First-principles data

Calculations on a nanosheet of PbHgSe2 (lead mercury selenide) (-1.5% in-plane biaxial strain) with PET-MAD-S 1.6 (machine-learned potential) (remark: without LO-TO splitting) yield a highest zone-center phonon frequency of 180 cm⁻¹.
Calculations on ordered Hf0.5Zr0.5O2 (space group P-4m2) with SevenNet-0 (machine-learned potential) (remark: without LO-TO splitting) yield a highest zone-center phonon frequency of 630 cm⁻¹.
With SevenNet-l3i5 (machine-learned potential), we obtain for LuSiGeNbO8 (space group I-4m2) (remark: without LO-TO splitting) a highest zone-center phonon frequency of 987 cm⁻¹.
Calculations on 4H-Cu (+1% [11-20] uniaxial strain) with PET-OMat-S (machine-learned potential) (remark: without LO-TO splitting) yield a highest zone-center phonon frequency of 246 cm⁻¹.
Calculations on ordered Sn0.5Si0.5O2 (space group C2) with MACE-MPA-0 (machine-learned potential) (remark: without LO-TO splitting) yield a highest zone-center phonon frequency of 1105 cm⁻¹.
With PET-OMat-S (machine-learned potential), we obtain for intermetallic PdBi (space group P63/mmc) (remark: without LO-TO splitting) a highest zone-center phonon frequency of 155 cm⁻¹.
With DFT (LDA), we obtain for KScO2 (potassium scandium oxide) (space group R-3m) (remark: without LO-TO splitting) a highest zone-center phonon frequency of 540 cm⁻¹.
Calculations on a nanosheet of InTe (indium telluride) (lattice parameters set to InSe values) with DFT-PBE (remark: without LO-TO splitting) yield a highest zone-center phonon frequency of 214 cm⁻¹.
Calculations on ordered Zr0.5Ti0.5N (space group P4/mmm) with MACE-MPA-0 (machine-learned potential) (remark: without LO-TO splitting) yield a highest zone-center phonon frequency of 510 cm⁻¹.
With rigid-ion Morse (force field), we obtain for ordered Ge0.25Si0.75O2 (space group Immm) (P = 6 GPa) (remark: without LO-TO splitting) a highest zone-center phonon frequency of 1061 cm⁻¹.
Calculations on ordered AlAs0.5Sb0.5 (space group P-4m2) (lattice parameters set to Ga2AsSb values) with DFT-PBEsol (remark: without LO-TO splitting) yield a highest zone-center phonon frequency of 358 cm⁻¹.
Calculations on ordered Mg0.5Zn0.5O (space group Pm) ([001]–[010] shear strain: +2.25%) with DFT-PBEsol (remark: without LO-TO splitting) yield a highest zone-center phonon frequency of 595 cm⁻¹.
Calculations on SrAl2TiO6 (space group I-42m) with SevenNet-l3i5 (machine-learned potential) (remark: without LO-TO splitting) yield a highest zone-center phonon frequency of 801 cm⁻¹.
With DFT-PBE, we obtain for CrSi2 (space group P6422) (+1.2% uniaxial strain along [0001]) (remark: without LO-TO splitting) a highest zone-center phonon frequency of 458 cm⁻¹. Measurements on unstrained CrSi2 (P6422) find a highest zone-centre phonon of 456 cm⁻¹ (single crystal, 295 K, circularly polarised Raman).
With MACE-MPA-0 (machine-learned potential), we obtain for intermetallic NbMo (space group Cmmm) ((001) in-plane biaxial strain of -1%) (remark: without LO-TO splitting) a highest zone-center phonon frequency of 227 cm⁻¹.
With GFN1-xTB (tight binding), we obtain for GeSi2 (space group C2/m) (+3.6% [100] uniaxial strain) (remark: without LO-TO splitting) a highest zone-center phonon frequency of 424 cm⁻¹.
Calculations on wurtzite CdS (space group P63mc) with PET-OMat-S (machine-learned potential) (remark: without LO-TO splitting) yield a highest zone-center phonon frequency of 281 cm⁻¹. As measured, CdS (F-43m) has a highest zone-centre phonon of 246 cm⁻¹ (film, 4.1 nm, 100 K, in situ resonant Raman).
Calculations on Sr2BrI3 (space group P3m1) with SevenNet-l3i5+D3(BJ) (machine-learned potential) (remark: without LO-TO splitting) yield a highest zone-center phonon frequency of 135 cm⁻¹.
With DFT-PBE, we obtain for InAlO3 (indium aluminum oxide) (space group R32) (lattice parameters set to InGaO3 values) (remark: without LO-TO splitting) a highest zone-center phonon frequency of 598 cm⁻¹.
Calculations on rock-salt ScN (space group Fm-3m) with DFT-PBE (remark: without LO-TO splitting) yield a highest zone-center phonon frequency of 290 cm⁻¹. Measurements on ScN (Fm-3m) find a highest zone-centre phonon of 340.7 cm⁻¹ (film, spectroscopic ellipsometry).
Calculations on B2 TiRu with DFT-PBE (remark: without LO-TO splitting) yield a highest zone-center phonon frequency of 222 cm⁻¹.
With PBE+D3(BJ), we obtain for SnO2 (space group P63mc) (+4.5% biaxial strain in the (0001) plane) (remark: without LO-TO splitting) a highest zone-center phonon frequency of 489 cm⁻¹. Experimentally, unstrained SnO2 (rutile, P42/mnm) has a highest zone-centre phonon of 779.5 cm⁻¹ (powder, 80 K, Raman spectroscopy).
Calculations on a nanosheet of SnSe2 (tin selenide) (+1.5% in-plane biaxial strain) with DFT-PBE (remark: without LO-TO splitting) yield a highest zone-center phonon frequency of 245 cm⁻¹.
With DFT-PBE, we obtain for ordered Cd0.5Hg0.5Se (space group P3m1) (+1.5% [1-100] uniaxial strain, lateral dimensions fixed) (remark: without LO-TO splitting) a highest zone-center phonon frequency of 165 cm⁻¹.